{"formula": "Er2OsPd", "sg": "No. 225", "xc": "r²SCAN", "volume [A^3/atom]": 19.5}
{"formula": "Zr9N10", "sg": "No. 194", "xc": "r²SCAN", "ΔHf [eV/atom]": -1.83}
{"formula": "ZnGaGeN3", "sg": "No. 9", "xc": "r2SCAN+rVV10", "computed energy band gap [eV]": 2.28, "experiment": "ZnGaGeN3 (alloy, P63mc): band gap = 3.03 eV (diffuse reflectance)"}
{"formula": "LiBa2Ag16", "sg": "No. 160", "xc": "r²SCAN", "volume [A^3/atom]": 20.6}
{"formula": "TlLaW2O8", "sg": "I-4", "xc": "r²SCAN", "magnetization M [μB per atom]": 0.00}
{"formula": "K2Sc6S9", "sg": "No. 162", "xc": "r²SCAN", "compression modulus [GPa]": 41}
{"formula": "VNiSi", "sg": "No. 129", "xc": "r²SCAN", "magnetization M [μB per atom]": 0.00}
{"formula": "CuAuGa2S4", "sg": "No. 82", "xc": "r²SCAN", "magnetization M [μB per atom]": 0.00}
{"formula": "LiCa2AlAs2Se", "sg": "No. 10", "xc": "r²SCAN", "compression modulus [GPa]": 54}
{"formula": "Li3Sb(OH)6Cl2(01-12) surface", "sg": "No. 166", "xc": "r2SCAN+rVV10", "E_surf [J m-2]": 0.46}
{"formula": "Ga(NH2)F2(0 1 1) surface", "sg": "No. 19", "case": "against: InP", "xc": "r2SCAN+rVV10", "remark": "about 0.4 eV less on a face of like energy", "ionisation energy I at the semilocal level [eV]": 9.21, "semi-local DFT electron affinity (EA) [eV]": 4.56}
{"formula": "BaSr2La2ThTe6", "sg": "No. 115", "xc": "r2SCAN+rVV10", "mass density [g/cm3]": 6.24, "energy relative to competing phases [meV/atom]": 98, "cohesive energy per atom [eV/atom]": 4.76, "DOS at the Fermi level [per eV per atom]": 0.50}